{"compound": "Fr2ZnCdAs2", "space_group": "P-6m2", "system": "+1% biaxial strain in the (0001) plane", "method": "DFT-PBEsol", "volume [Å³ per atom]": 33.5}
{"compound": "LuF3", "space_group": "Pmmn", "method": "DFT-PBEsol", "volume [Å³ per atom]": 11.2}
{"compound": "Ni2Pd3", "space_group": "C2/c", "system": "nonmagnetic calculation", "method": "DFT-HSE06", "density of states within about 0.2 eV of the Fermi level [states/eV per atom]": 0.937}
{"compound": "Co5Hf", "space_group": "F-43m", "method": "DFT-HSE06", "volume [Å³ per atom]": 13.2}
{"compound": "AlCoNbLi", "space_group": "F-43m", "system": "-2.4% strain along [110], no Poisson relaxation", "method": "DFT-HSE06", "theoretical smallest direct gap [eV]": 1.419, "median energy of the optical transitions [eV]": 2.922, "energy relative to the unstrained cell [meV/atom]": 7.831, "uniaxial stress, positive in tension [GPa]": -8.077}
{"compound": "SnMgCl6", "space_group": "P312", "method": "DFT-PBEsol", "elastic constant C33 [GPa]": 65.24, "elastic constant C44 [GPa]": 20.06, "Poisson's ratio (Hill average)": 0.269, "longitudinal speed of sound in a polycrystal [km/s]": 4.312, "transverse speed of sound in a polycrystal [km/s]": 2.425, "elastic Debye temperature [K]": 283.1}
{"compound": "Cs2MnFeC6N6", "space_group": "Fm-3m", "method": "DFT-PBEsol", "formation energy [eV per atom]": -0.19}
{"compound": "NbFeGe2", "space_group": "Pmmn", "system": "up-up-down-down spin configuration", "method": "WC", "theoretical band gap [eV]": 0.00}
{"compound": "BSe", "space_group": "R-3m", "method": "HSE03", "theoretical band gap [eV]": 2.62}
{"compound": "C14H4S12", "space_group": "P-1", "system": "+1% [010] uniaxial strain", "method": "r2SCAN+D3(BJ)", "volume [Å³ per atom]": 15.2, "measured": "unstrained C14H4S12 (P-1): volume 15.67 Å³/atom (292 K, diffraction)"}
{"compound": "Na2PdS2", "space_group": "Cmc21", "method": "PET-OMat-S (machine-learned potential)", "volume [Å³ per atom]": 20.5}
{"compound": "Y2C3N6", "space_group": "C2/m", "system": "+2% uniaxial strain along [010]", "method": "SevenNet-l3i5 (machine-learned potential)", "volume [Å³ per atom]": 13.2}
{"compound": "epsilon-Fe", "system": "parallel spin configuration", "method": "DFT-r2SCAN", "remark": "doubtful: it relaxed to a cell whose proportions differ from the given one's by over 8%", "net magnetic moment [μB per atom]": 2.77, "measured": "Fe (Im-3m): saturation moment per atom 2.219 μB (0 K)"}
{"compound": "PbPd7P2", "space_group": "I4/mmm", "system": "(001) in-plane biaxial strain of -1.2%", "method": "DFT-r2SCAN", "lattice constant a [Å]": 3.952, "lattice constant c [Å]": 20.17, "density [g/cm³]": 10.69, "mean distance to the nearest neighbour [Å]": 2.484, "shortest distance from Pb to its first shell of neighbours [Å]": 2.794, "longest distance from Pb to its first shell of neighbours [Å]": 2.967}
{"compound": "SrGe2I6", "space_group": "C2/m", "system": "+2% biaxial strain in the (001) plane, other dimensions held", "method": "DFT-HSE06", "theoretical band gap [eV]": 2.91}
{"compound": "HfFe2O", "space_group": "Cmmm", "system": "spins parallel", "method": "DFT-r2SCAN", "largest spin moment on one atom [μB]": 2.955}
{"compound": "ZnPbOTe", "space_group": "P6_3mc", "method": "GW (G0W0@PBEsol)", "theoretical smallest direct gap [eV]": 2.405}
{"compound": "NiAg8", "space_group": "I4/mmm", "system": "(001) in-plane biaxial strain of +3%", "method": "MACE-MPA-0 (machine-learned potential)", "volume [Å³ per atom]": 17.5}
{"compound": "TaS2", "space_group": "R-3m", "system": "at p = 2 GPa", "method": "MGGAC", "density of states within about 0.2 eV of the Fermi level [states/eV per atom]": 0.478, "mean Fermi velocity [10⁵ m/s]": 5.525}
{"compound": "C6H7N3O3", "space_group": "P2_1/c", "system": "(001) in-plane biaxial strain of -0.8%", "method": "rVV10", "energy relative to the unstrained cell [meV/atom]": 0.137, "mean in-plane stress, positive in tension [GPa]": -0.306}
{"compound": "Al2Ca3S5Se", "space_group": "R3", "method": "DFT-PBEsol", "volume [Å³ per atom]": 24.6}
{"compound": "ordered Mg0.5Zn0.5Se0.25Te0.75", "space_group": "P-4m2", "method": "GW (G0W0@HSE06)", "theoretical band gap [eV]": 3.14}
{"compound": "HAlS2", "space_group": "Pmn2_1", "method": "rev-vdW-DF2", "formation energy [eV per atom]": -0.84}
{"compound": "FeO2Br", "space_group": "C2/m", "system": "in the FeO2I lattice", "method": "PBEsol+DMFT", "largest lasting moment of a d shell in the paramagnet [μB]": 4.796, "largest instantaneous moment of a d shell [μB]": 4.816}